Calculated properties

According to r2SCAN, Cd1 Cs2 Ge1 O1 S3 (#1) has an electron effective mass m* of 0.44 m₀. At the PET-OMat-S (machine-learned potential) level, the neutral point defect Ti<sub>Pt</sub> (site 1 of 2) in Pt2 Se8 Sn1 Ti1 (#156) (36-atom cell, from the pure elements) (remark: doubtful: it includes the strain energy of another functional's geometry) shows a defect formation energy of -1.32 eV. At the r2SCAN+rVV10 level, a Ge2 In3 Mg3 Ni1(10-10) slab (#189) (18.8 Å film) shows a density of states N(E) averaged over approximately E<sub>F</sub> ± 0.2 eV of 0.279 states/eV per atom. At the PBEsol+U+SOC level, the (010) surface plane of EuH<sub>2</sub> (europium dihydride) (#62) (5.4 Å film) shows a largest single-site spin moment (m<sub>max</sub>) of 6.716 μB and a maximum absolute m<sub>orb</sub> over all atomic sites of 0.044 μB. At the r2SCAN+D3(BJ) level, the (110) surface of Ti2NbSn (Ama2) (10.7 Å film) shows a vacuum work function of 3.86 eV. At the r2SCAN+D3(BJ) level, ScAl2B6 (P6/mmm) shows a density of states N(E) averaged over approximately E<sub>F</sub> ± 0.4 eV of 0.149 states/eV per atom. According to WC, Al4 Ba1 S4 Se4 Sr1 (#21) has a volume of 25.6 Å^3/atom. According to WC, the neutral point defect Ru<sub>Ti</sub> (site 3 of 3) in Nb1 Ru6 Ta2 Ti3 (#99) (24-atom cell, from the pure elements) (remark: doubtful: it includes the strain energy of another functional's geometry) has a defect formation energy of 2.39 eV. According to PET-MAD-S 1.6 (machine-learned potential), the neutral point defect Vac<sub>Au</sub> (site 1 of 7) in Au13 Pd3 (#38) (32-atom cell, Pd-rich) has a defect formation energy of 0.68 eV. According to HSE06, Cl6 Rb3 Ti1 (#148) has a mass density of 2.613 g/cc, a mean NN distance of 2.698 Å, a unit-cell parameter a of 7.947 Å, a lattice parameter c of 18.02 Å and an average bond length from Rb to its 6 closest atoms of 3.333 Å. At the HSE06 level, the point defect S<sub>O</sub> (site 1 of 3) in Ba1 Hf2 O6 Pb1 (#44) (1 in 18) shows a calculated largest spacing between adjacent energy levels near the Fermi level of 4.018 eV and a calculated energy of the lowest unoccupied state relative to the highest occupied state of 4.018 eV. According to SevenNet-l3i5 (machine-learned potential), Zn2Ga2N2SO (Pm) has a G<sub>VRH</sub> of 47.65 GPa, an isotropic Young's modulus in the Voigt–Reuss–Hill (VRH) scheme of 126.0 GPa, a highest Γ-point phonon frequency of the simulation cell of 583.0 cm-1, an excess enthalpy over a mechanical mixture of Pmc21 ZnGaNO and Pmc21 ZnGaNS of 62.19 meV atom⁻¹, a ν<sub>VRH</sub> of 0.323 and a longitudinal wave velocity of the polycrystalline aggregate of 5.918 km s⁻¹. At the PET-OMAD-S (machine-learned potential) level, the (010) surface of Y2Hf2N3 (C2/m) (8.4 Å film) shows a specific surface energy of 1.82 J/m2. At the r2SCAN level, a Bi3 La1(100) slab (#139) (9.4 Å film) shows a density of states N(E) averaged over approximately E<sub>F</sub> ± 0.2 eV of 0.561 states/eV per atom. According to HSE06, vanadium at the Ta position (8-fold site) in Al3 Ta4 (#191) (1 in 16) has an energy of substitution of 0.01 eV. According to HSE06, PdNi7Ge2Si6 (Pm) has a density of states N(E) averaged over approximately E<sub>F</sub> ± 0.4 eV of 0.223 states/eV per atom. As measured, BaF2 (Fm-3m) has a surface energy of 0.28 J/m² (experimental). According to PET-MAD-S 1.6 (machine-learned potential), the (110) surface of cubic BaF2 (Fm-3m) (6.5 Å film) has a specific surface energy of 0.55 J/m2. At the SevenNet-l3i5 (machine-learned potential) level, HfZr3Ni2Ge2Si2 (Cm) shows a bulk elastic modulus of 152 GPa. At the HSE06 level, NbW3Al2N6 (R3) shows a formation energy from the elements of -0.54 eV per atom. At the PBEsol level, Ge1 Si5 (#13) shows a calculated direct gap E<sub>g</sub>,dir of 0.412 eV. According to PBEsol, the point defect Mg<sub>Cr</sub> in rocksalt chromium(III) nitride (#225) (1 in 16) (remark: not the ground state) has a unit-cell parameter a of 4.063 Å and an average distance from the dopant site to its 6 nearest neighbors of 2.082 Å. At the LDA level, an Ir3 V1(311) slab (#221) (4.6 Å film) shows a density of states N(E) averaged over approximately E<sub>F</sub> ± 0.2 eV of 1.087 states/eV per atom. When Cu2 Ge1 S2 Se2 Zn1 (alloy, I-4) is measured, the band gap is 1.69 eV (film, external quantum efficiency edge). According to HSE12s, a Cu2 Ge1 S2 Se2 Zn1(110) slab (#31) (10.0 Å film) has a calculated E<sub>gap</sub> of 2.29 eV. According to CAM-B3LYP, the point defect Hg<sub>Tl</sub> (site 1 of 2) in Cs1 I4 Rb1 Tl2 (#10) (1 in 8) has a calculated energy of the lowest unoccupied state relative to the highest occupied state of 3.318 eV, a M<sub>tot</sub> per cell of 1 μB and a largest single-site spin moment (m<sub>max</sub>) of 0.527 μB.